Crystal & Space group & Case & Theory & Remark & Result & experiment \\
\hline
NaBaIn3P4 & P-43m & - & PBE & - & lowest optical phonon at the zone centre (negative if imaginary) 59.16 cm⁻¹ & - \\
Lu$_2$Si$_3$N$_4$O$_3$ & P-42$_1$m, No. 113 & with the lattice vectors of La$_2$Si$_3$N$_4$O$_3$ & PBE0 & - & calculated band gap 4.50 eV & - \\
AlIn$_2$P$_2$As & I-4m2, No. 119 & - & PBEsol & - & density 4.457 g/cm³; mean distance to the nearest neighbour 2.484 Å; lattice constant a 4.105 Å; lattice constant c 17.40 Å; mean distance from the In site to its 4 nearest neighbours 2.571 Å & - \\
NiSbTe$_4$ & P2/m, No. 10 & under uniaxial strain of -0.8% in the [100] direction & LDA & - & volume 25.9 Å³ per atom & - \\
Ga$_2$AlPAs$_2$ & Imm2, No. 44 & under uniaxial strain of +1.2% in the [001] direction & GFN1-xTB (tight binding) & - & energy relative to the unstrained cell 0.646 meV/atom; uniaxial stress, positive in tension 0.745 GPa & - \\
Cs$_2$CuCoF$_6$ & Fm-3m, No. 225 & - & PBEsol & doubtful & density 5.688 g/cm³ & - \\
Ti2VWSi8 & C222 & - & CHGNet 0.3.0 (machine-learned potential) & - & volume 13.6 Å³ per atom & - \\
KC$_8$ & P6/mmm, No. 191 & with the lattice vectors of RbC$_8$ & LDA & - & calculated band gap 0.00 eV & unstrained KC8 (Fddd): band gap 0 eV (a metal, no gap) \\
Mg$_2$SnSe$_6$Te & - & two-dimensional (2D) nanosheet & PBE+D3(BJ) & - & ionization energy 5.62 eV & - \\
MgCd$_2$ZnO$_4$ & Cm, No. 8 & at 5 gigapascals & PBEsol & - & lattice constant a 12.57 Å; lattice constant b 3.337 Å; lattice constant c 5.742 Å; density 5.861 g/cm³; mean distance to the nearest neighbour 1.995 Å; shortest distance from Zn to its first shell of neighbours 1.925 Å & - \\
ordered Sn$_{0.5}$Si$_{0.5}$O$_2$ & Pc, No. 7 & (001) in-plane biaxial strain of -1% & r2SCAN & - & electron effective mass 0.60 electron masses & - \\
CuFePt2F12 & P-1 & -1.5% uniaxial strain along [100] & PBEsol & - & volume 12.6 Å³ per atom & - \\
ordered LiMg$_{0.5}$Cd$_{0.5}$ & Fm-3m, No. 225 & - & MS2 & - & formation energy -0.17 eV per atom & - \\
V$_2$CN & P4/mmm, No. 123 & (110) in-plane biaxial strain of -1.6% & PBE & - & volume 8.6 Å³ per atom & - \\
spinel Sn3N4 & Fd-3m & - & HSE06@PBE & - & calculated smallest direct gap 1.211 eV & band gap 1.55 eV (γ, spinel) \\
WS$_2$ & P4$_2$/mnm, No. 136 & - & PBE & - & density of states within about 0.2 eV of the Fermi level 0.522 states/eV per atom & - \\
ordered CdSe$_{0.5}$Te$_{0.5}$ & P2, No. 3 & - & PBEsol & - & shear modulus (Hill average) 16.97 GPa; Young's modulus (Hill average) 44.19 GPa & - \\
Y3BiO4Se2 & Amm2 & +1% biaxial strain in the (010) plane, other dimensions held & revPBE & - & electron effective mass 0.95 electron masses & - \\
CdI2-type MgI$_2$ & - & (0001) in-plane biaxial strain of -0.8% & rVV10 & - & volume 34.2 Å³ per atom & unstrained MgI2 (P-3m1): volume 34.18 Å³/atom (150 K, diffraction) \\
WSiC$_2$ & P3m1, No. 156 & - & r2SCAN & - & lattice constant a 3.093 Å; lattice constant c 11.11 Å; density 8.509 g/cm³; mean distance to the nearest neighbour 1.927 Å & - \\
ZrTi$_2$W$_3$N$_6$ & P3m1, No. 156 & - & PET-OMAD-S (machine-learned potential) & - & bulk modulus 310 GPa & - \\
Ag$_5$CuGaSn & Pmm2, No. 25 & - & PET-OMat-S (machine-learned potential) & - & bulk modulus 79 GPa & - \\
NaAgSe & P4/nmm, No. 129 & - & PBEsol & without LO-TO splitting & highest zone-center phonon 170 cm⁻¹ & - \\
TaV$_3$C$_4$ & Pm-3m, No. 221 & - & MACE-MPA-0 (machine-learned potential) & without LO-TO splitting & highest zone-center phonon 636 cm⁻¹ & - \\
In4GaAlAs6 & P3m1 & - & PBEsol & - & formation energy -0.23 eV per atom & - \\
ordered CdS$_{0.75}$Se$_{0.25}$ & P-43m, No. 215 & uniaxially strained by +2% along [110], zero transverse strain & GLLB-SC & - & electron effective mass 0.14 electron masses & - \\
Hg2PbP2 & P-4m2 & - & LDA & - & bulk modulus 80 GPa & - \\
LuTaO$_4$ & P-4m2, No. 115 & at 15 gigapascals & PBE & without LO-TO splitting & highest zone-center phonon 701 cm⁻¹ & - \\
wurtzite AlAs & P6$_3$mc, No. 186 & - & LDA & - & formation energy -0.47 eV per atom & AlAs (F-43m): formation enthalpy -120 kJ/mol (298 K, thermochemical tables) \\
SnS & P6$_3$/mmc, No. 194 & - & r2SCAN & doubtful: it includes the strain energy of another functional's geometry & formation energy -0.30 eV per atom & SnS (Pnma): formation enthalpy -100 kJ/mol \\
B4N3P & Cm & +1.5% biaxial strain in the (001) plane & WC & - & calculated band gap 1.45 eV & - \\
YSc$_2$N$_3$ & Cmcm, No. 63 & under uniaxial strain of -1.5% in the [010] direction & PET-OMat-S (machine-learned potential) & without LO-TO splitting & highest zone-center phonon 599 cm⁻¹ & - \\